Computed values

Experimentally, YTaO4 (P2/c) has a volume of 12.21 Å³/atom (diffraction).
Task: estimate the DFT (r2SCAN) result for M-YTaO4 (C2/c).
Answer: volume 12 Å^3/atom

Task: estimate the DFT (r2SCAN) result for the (001) surface plane of tantalum molybdenum oxide Ta2MoO6 (No. 136) (4.3 Å film).
Answer: nearest-neighbor distance averaged over all atoms 1.957 Å, film thickness (nucleus to nucleus) 2.646 Å and closest atom–atom distance 1.954 Å

Q: What does r2SCAN+D4 give for a neutral phosphorus vacancy (site 2 of 3) in Ga5AlP3Sb3 (No. 25) (24-atom cell, from the pure elements) (remark: doubtful: it includes the strain energy of another functional's geometry)?
A: The ΔE_f is 3.5 eV.

Task: estimate the MS0 result for a neutral silicon vacancy (next to 4 Ge) in Si4CGe3 (No. 25) (32-atom cell, from the pure elements) (remark: doubtful: it includes the strain energy of another functional's geometry).
Answer: ΔE_f 2.4 eV

Task: estimate the hybrid DFT (HSE06) result for phosphorus-site sulfur (next to 3 Al and 1 In) in ordered In0.25Al0.75P0.75As0.25 (No. 38) (1 in 12).
Answer: calculated maximum bandgap in the neighbourhood of the Fermi energy 1.556 eV and calculated E_LUMO − E_HOMO 0.000 eV

Q: What does rVV10 give for a 2D sheet of gallium sulfide GaS2 (No. 2) (3 layers)?
A: The conduction-band effective mass is 0.37 m_0.

Task: estimate the DFT (r2SCAN) result for ordered Mg0.25Zn0.75Se0.75Te0.25(11-20) (No. 160) (10.3 Å film).
Answer: EA 3.5 eV

Measurements on InAs0.5Sb0.5 (alloy, zinc blende, F-43m) find a band gap of 0.11 eV (film, 5 K, magneto-infrared transmission).
Q: What does HSEsol give for ordered InAs0.5Sb0.5(110) (No. 26) (7.7 Å film)?
A: The calculated smallest direct gap is 1.304 eV.

Q: What does DFT (PBEsol) give for aluminum-site indium in intermetallic Sr2Pd4Zn3Al (No. 115) (1 in 4)?
A: The substitutional energy is 0.3 eV.

Task: estimate the hybrid DFT (HSE06) result for ordered Na0.5Li0.5S (No. 119).
Answer: conduction-band effective mass 0.55 m_0

Task: estimate the DFT (r2SCAN) result for a neutral palladium vacancy in intermetallic Pd2AuZn6 (No. 189) (27-atom cell).
Answer: average outward displacement of the defect's nearest neighbors -0.075 Å and greatest distance moved by any host atom 0.225 Å

Task: estimate the optB86b-vdW result for a (100)-oriented film of intermetallic Pt4In (about 9 Å thick ({310} on the underlying cubic axes), with Ni for the outermost Pt).
Answer: workfunction 4.9 eV

Task: estimate the PET-OMAD-S (machine-learned potential) result for a neutral K interstitial in KLiHgF6 (P312) (27-atom cell, from the pure elements).
Answer: ΔE_f -5.1 eV

Q: What does r2SCAN+D3(BJ)-ATM give for a neutral native vanadium interstitial in tantalum niobium vanadium carbide Ta6NbVC4 (No. 156) (48-atom cell, from the pure elements) (remark: doubtful: it includes the strain energy of another functional's geometry)?
A: The ΔE_f is 3.3 eV.

Task: estimate the hybrid DFT (HSE06) result for a neutral copper-on-zinc antisite in intermetallic PdCuZn2 (No. 123) (32-atom cell).
Answer: average DOS within approximately ±0.4 eV of the Fermi level 0.274 states/eV per atom

Q: What does hybrid DFT (HSE06) give for the (110) surface of SrWO4 (Cmc21) (7.5 Å film)?
A: The ionisation energy is 6.8 eV.